crystal; space group; system; measured; theory; remark; electron effective mass [mₑ]
monoclinic ordered Si₀.₅Ge₀.₅; Cm; applied [010]–[001] shear of +1.5%; -; GFN1-xTB (tight binding); doubtful: the gap is so narrow that the bands may be inverted; 0.31
monoclinic Al₅In₂AsSb₄P₂; Cm; uniaxial [100] strain of +1%, laterally clamped; -; DFT-PBEsol; -; 0.09
rhombohedral CdCO₃; R3̄c; with the lattice vectors of MgCO₃; -; PW91; -; 0.92
monoclinic In₂CuAuO₄; C2/m; -1.6% uniaxial strain parallel to [100]; -; vdW-DF; -; 0.54
hexagonal TlNaO; P6₃mc; (0001) biaxial strain, ε∥ = +1%, ε⊥ = 0; -; DFT-r2SCAN; -; 0.29
ordered InSe₀.₅S₀.₅; -; nanosheet; -; r2SCAN+D3(BJ); -; 0.23
Sr2ScTaO6; Amm2; +5.4% shear strain between [001] and [100]; -; vdW-DF; doubtful: the cell may not be fully relaxed; 0.45
monoclinic ordered Mg₀.₅Zn₀.₅O; Cm; -; -; DFT (LDA); -; 0.25
cubic PbRbI₃; -; -; -; DFT-r2SCAN; -; 0.18
monoclinic ordered PbSnSe₀.₅S₀.₅Te; Pm; under biaxial strain of +0.5% in the (001) plane; -; DFT-PBE; doubtful: the gap is so narrow that the bands may be inverted; 0.13
tetragonal ordered Ba₀.₅Sr₀.₅F₂; P4/mmm; -; -; DFT-PBEsol; -; 0.54
tetragonal Ga₂InN₃; I4̄m2; +1% uniaxial strain parallel to [001]; -; DFT-PBEsol; -; 0.08
rhombohedral ordered Ga₀.₂Al₀.₈P₀.₈As₀.₂; R3m; -; -; r2SCAN+D4; -; 0.33
Pb2BiNbO6; Amm2; -3% biaxial strain in the (010) plane; -; optB86b-vdW; -; 0.61
monoclinic NbTaO₅; Cm; (001) biaxial strain, ε∥ = -2.25%, ε⊥ = 0; -; GLLB-SC; -; 1.02
orthorhombic ordered Sn₀.₅Ge₀.₅Se₀.₅Te₀.₅; Pmc2₁; under biaxial strain of -2% in the (100) plane; -; r2SCAN+rVV10; doubtful; 0.21
hexagonal MgS; P6₃mc; under biaxial strain of +1.5% in the (0001) plane; -; DFT-PBEsol; -; 0.25
orthorhombic ordered YSc₀.₅In₀.₅N₂; Pmmm; applied [100]–[010] shear of +4.5%; -; TPSS; -; 0.20
monoclinic ordered Mg₀.₈₇₅Zn₀.₁₂₅O; P2/m; -; -; DFT-r2SCAN; -; 0.38
ordered W₀.₂₅Mo₀.₇₅O₃; -; nanosheet, +1% in-plane biaxial strain; -; GLLB-SC; -; 0.73
tetragonal SnSi₂C₃; I4̄m2; under biaxial strain of +1.2% in the (001) plane; -; DFT-PBEsol; -; 0.29
monoclinic Bi₄PO₄Cl; C2/m; -; -; DFT-PBEsol; doubtful: the gap is so narrow that the bands may be inverted; 0.16
monoclinic Sc₂YN₃; P2₁/m; -; -; DFT-r2SCAN; doubtful; 0.23
rhombohedral In₂Sc₃Y₂N₇; R3m; (0001) biaxial strain, ε∥ = +1%, ε⊥ = 0; -; DFT-PBEsol; -; 0.44
SeBr; Aea2; at 4 GPa; -; rev-vdW-DF2; -; 0.29
MgCdZn2O4; Pm; +1.6% biaxial strain in the (001) plane; -; DFT-PBE; -; 0.16
orthorhombic HgCs₂S₂; Pbam; under biaxial strain of +1.2% in the (010) plane; -; DFT-PBEsol; -; 0.53
wurtzite AlP; P6₃mc; -; -; LAK; -; 0.34
trigonal ordered WS₀.₇₅Se₁.₂₅; P3m1; under biaxial strain of +1% in the (0001) plane; -; GFN1-xTB (tight binding); -; 0.55
trigonal GaAl₂P₂As; P3m1; under biaxial strain of -1.5% in the (101̄0) plane; -; DFT (LDA); -; 0.34
trigonal ordered W₀.₅Mo₀.₅S₁.₇₅Se₀.₂₅; P3m1; (0001) biaxial strain, ε∥ = +2%, ε⊥ = 0; -; GFN1-xTB (tight binding); doubtful: it relaxed to a cell whose proportions differ from the given one's by over 8%; 0.80
cubic TiSrO₃; Pm3̄m; +1% uniaxial strain parallel to [001]; TiSrO3 (Pm-3m): electron mass = 1.8 mₑ (roughly, a density-of-states mass, at light doping, below 9 K, from the electronic specific heat, on Nb-doped single crystals); vdW-DF; -; 0.61